Simulation summary

r²SCAN+U run on NaNiIO6 [No. 149] finished: shear elastic modulus = 41 GPa, elastic modulus = 102 GPa
r²SCAN run on B2 RuAl [Pm-3m] finished: shear elastic modulus = 116 GPa, elastic modulus = 297 GPa [measured: shear modulus 106 GPa (polycrystal, experimental column of Table 8), Young's modulus 271 GPa (polycrystal, experimental column of Table 8)]
PBEsol run on Ba2Re2O9 [No. 129] finished: shear elastic modulus = 15 GPa, elastic modulus = 38 GPa
r²SCAN+rVV10 run on RbLi2I3 [No. 44] finished: shear elastic modulus = 5 GPa, elastic modulus = 13 GPa
r²SCAN+rVV10 run on SrIn2Se2S2 [No. 22] finished: shear elastic modulus = 19 GPa, elastic modulus = 48 GPa
r²SCAN run on NaTlGa2Te4 [P4/mcc] finished: shear elastic modulus = 13 GPa, elastic modulus = 34 GPa
r²SCAN run on BaCaGa4 [No. 191] finished: shear elastic modulus = 33 GPa, elastic modulus = 79 GPa
r²SCAN run on VBeSi [No. 194] finished: shear elastic modulus = 107 GPa, elastic modulus = 262 GPa
r²SCAN run on BaPd2O4 [No. 88] finished: shear elastic modulus = 25 GPa, elastic modulus = 70 GPa
r²SCAN+U run on LiBeCr(PO4)2 [P3] finished: shear elastic modulus = 70 GPa, elastic modulus = 181 GPa
r²SCAN run on Mn3CoB4 [No. 36] finished: shear elastic modulus = 171 GPa, elastic modulus = 413 GPa
r²SCAN run on LiSiS [No. 164] finished: shear elastic modulus = 32 GPa, elastic modulus = 80 GPa
r²SCAN+rVV10 run on Ba2PN3 [Cmce] finished: shear elastic modulus = 42 GPa, elastic modulus = 109 GPa
r²SCAN+rVV10 run on HgW2Se4 [No. 164] finished: shear elastic modulus = 26 GPa, elastic modulus = 66 GPa
r²SCAN run on La2NdGa3Al2O12 [No. 142] finished: shear elastic modulus = 89 GPa, elastic modulus = 227 GPa
r²SCAN+rVV10 run on Hf3Sn5S12 [No. 166] finished: shear elastic modulus = 20 GPa, elastic modulus = 52 GPa
r²SCAN run on KSbP2S6 [No. 4] finished: shear elastic modulus = 9 GPa, elastic modulus = 22 GPa
r²SCAN run on Sr3RuO5 [No. 127] finished: shear elastic modulus = 64 GPa, elastic modulus = 165 GPa
r²SCAN run on Rb6ZnTl6Sn6 [No. 148] finished: shear elastic modulus = 8 GPa, elastic modulus = 20 GPa
r²SCAN+rVV10 run on AgCd4P11 [No. 216] finished: shear elastic modulus = 23 GPa, elastic modulus = 60 GPa
r²SCAN run on CdZnO2 [No. 26] finished: shear elastic modulus = 14 GPa, elastic modulus = 40 GPa
r²SCAN+U run on Na2VHO2 [C2/m] finished: shear elastic modulus = 58 GPa, elastic modulus = 142 GPa
r²SCAN+U run on SrBiFeTiO6 [No. 146] finished: shear elastic modulus = 65.7 GPa, elastic modulus = 167 GPa
r²SCAN run on Cu6WO12 [No. 148] finished: shear elastic modulus = 41 GPa, elastic modulus = 104 GPa
r²SCAN run on Zr6BeB11 [No. 189] finished: shear elastic modulus = 231 GPa, elastic modulus = 520 GPa
r²SCAN run on Re4Os2Ir [No. 194] finished: shear elastic modulus = 233 GPa, elastic modulus = 585 GPa
r²SCAN run on BaCeO3 [R-3] finished: shear elastic modulus = 31 GPa, elastic modulus = 84 GPa
r²SCAN+rVV10 run on TlHg3Cd3SnSb3Se12 [R3] finished: shear elastic modulus = 8 GPa, elastic modulus = 21 GPa
PBEsol run on cadmium gallium oxide [No. 160] finished: shear elastic modulus = 52 GPa, elastic modulus = 140 GPa
r²SCAN run on KGa2F6 [No. 216] finished: shear elastic modulus = 38 GPa, elastic modulus = 98 GPa
r²SCAN run on GeTa5N4 [P-6m2] finished: shear elastic modulus = 171 GPa, elastic modulus = 432 GPa
r²SCAN run on magnesium gallium oxide [No. 198] finished: shear elastic modulus = 89 GPa, elastic modulus = 231 GPa